Calculated properties

With GGA-PBEsol, we obtain for brunogeierite (GeFe2O4) (-3% biaxial strain in the (111) plane) an average DOS within approximately ±0.4 eV of the Fermi level of 0.437 states/eV per atom, a degree of spin polarisation around EF of -98.85 %, a maximum site-projected spin moment of 3.626 μB, a strain energy of 13.12 meV atom⁻¹ and a mean in-plane stress σ∥ (positive = tensile) of -6.893 GPa. As measured, unstrained GeFe2O4 (Fd-3m) has an ordered moment of 4.05 μB (for Fe, 1.8 K, neutron powder diffraction).
Calculations on Mn6Al2BC in R-3m with GGA-PBEsol yield an average DOS within approximately ±0.4 eV of the Fermi level of 0.869 states/eV per atom, a degree of spin polarisation around EF of -30.04 % and a maximum site-projected spin moment of 1.805 μB.
Calculations on TaMnSe5 in P21/m (spins alternating (010) planes) with BEEF-vdW yield an average DOS within approximately ±0.4 eV of the Fermi level of 0.317 states/eV per atom, a maximum site-projected spin moment of 3.428 μB and a total energy relative to the ferromagnetically initialized calculation of -19.42 meV per Mn atom.
Calculations on Ga2BN2Sb in P3m1 with optB88-vdW yield an average DOS within approximately ±0.4 eV of the Fermi level of 0.108 states/eV per atom.
Calculations on NbGeC2 in P3m1 (+1% biaxial strain in the (0001) plane) with rev-vdW-DF2 yield an average DOS within approximately ±0.4 eV of the Fermi level of 0.328 states/eV per atom.
With r2SCAN meta-GGA, we obtain for AlInBi4Se8 in P2/m (-1% uniaxial strain along [100]) an average DOS within approximately ±0.4 eV of the Fermi level of 0.356 states/eV per atom, a strain energy of 0.300 meV atom⁻¹ and a σ_uniaxial (tensile > 0) of -0.348 GPa.
With r2SCAN+rVV10, we obtain for Nb2GaSn3 in Fdd2 (on the lattice of Nb2Sn3Pb) an average DOS within approximately ±0.4 eV of the Fermi level of 0.477 states/eV per atom.
Calculations on MnCo3Al2 in P-3m1 (-1.5% uniaxial strain along [0001]) with AM05 yield an average DOS within approximately ±0.4 eV of the Fermi level of 0.630 states/eV per atom, a degree of spin polarisation around EF of 56.29 % and a maximum site-projected spin moment of 2.548 μB.
Calculations on VAu4 in I4/m (spins parallel) with r2SCAN meta-GGA yield an average DOS within approximately ±0.4 eV of the Fermi level of 0.578 states/eV per atom, a degree of spin polarisation around EF of 52.09 % and a maximum site-projected spin moment of 2.045 μB. In the lab, VAu4 (I4/m) shows an ordered moment of 1 μB (for V, pulsed-field magnetization).
With TM, we obtain for C18H12CuS12 in P-1 an average DOS within approximately ±0.4 eV of the Fermi level of 0.138 states/eV per atom.
Calculations on Zr2Sn in Pnma with OFR2 yield an average DOS within approximately ±0.4 eV of the Fermi level of 0.854 states/eV per atom and a relative total energy (I4/mcm phase taken as zero) of -40.54 meV atom⁻¹.
With GGA-PBEsol, we obtain for Ag5NO4Se in P4/nmm an average DOS within approximately ±0.4 eV of the Fermi level of 0.079 states/eV per atom.
Calculations on Hf4NiPd7Zn4 in P-43m with HSE06 hybrid DFT yield an average DOS within approximately ±0.4 eV of the Fermi level of 0.447 states/eV per atom.
Calculations on MgHf2Ni9 in P4/mmm (+2.4% biaxial strain in the (001) plane) with BEEF-vdW yield an average DOS within approximately ±0.4 eV of the Fermi level of 0.841 states/eV per atom, a degree of spin polarisation around EF of -18.85 % and a maximum site-projected spin moment of 0.344 μB.
With GGA-PBEsol, we obtain for PbNb6Se16 in Amm2 an average DOS within approximately ±0.4 eV of the Fermi level of 0.477 states/eV per atom.
Calculations on Pb6GeSi5 in P3m1 with SOGGA yield an average DOS within approximately ±0.4 eV of the Fermi level of 0.362 states/eV per atom.
Calculations on Co4In3Sn3 in P2/c with HSE06 hybrid DFT yield an average DOS within approximately ±0.4 eV of the Fermi level of 0.394 states/eV per atom.
Calculations on Hf3SnSe3Te5 in P3m1 (at 3 GPa) with r2SCAN+D3(BJ) yield an average DOS within approximately ±0.4 eV of the Fermi level of 0.196 states/eV per atom.
Calculations on Ga3B4N4P3 in R3m with r2SCAN+rVV10 yield an average DOS within approximately ±0.4 eV of the Fermi level of 0.087 states/eV per atom.
With DFT-LDA, we obtain for AgCuIn in P-6m2 (at 9 GPa) an average DOS within approximately ±0.4 eV of the Fermi level of 0.213 states/eV per atom.
With DFT-LDA, we obtain for Co3Cu in Pmmn an average DOS within approximately ±0.4 eV of the Fermi level of 1.100 states/eV per atom, a degree of spin polarisation around EF of -64.20 % and a maximum site-projected spin moment of 1.571 μB.
Calculations on Zr2WVS8 in Pmm2 with r2SCAN+D3(BJ) yield an average DOS within approximately ±0.4 eV of the Fermi level of 0.430 states/eV per atom, a degree of spin polarisation around EF of 30.77 % and a maximum site-projected spin moment of 1.084 μB.
Calculations on Mn2Cu9Sb in P4/mmm (on the lattice of Mn2Ni9Sb) with GGA-PBEsol yield an average DOS within approximately ±0.4 eV of the Fermi level of 0.552 states/eV per atom, a degree of spin polarisation around EF of -45.73 % and a maximum site-projected spin moment of 3.330 μB.
Calculations on ZrMn6GaGe5 in P-6m2 with HSE06 hybrid DFT yield an average DOS within approximately ±0.4 eV of the Fermi level of 0.299 states/eV per atom, a degree of spin polarisation around EF of -12.82 % and a maximum site-projected spin moment of 4.033 μB.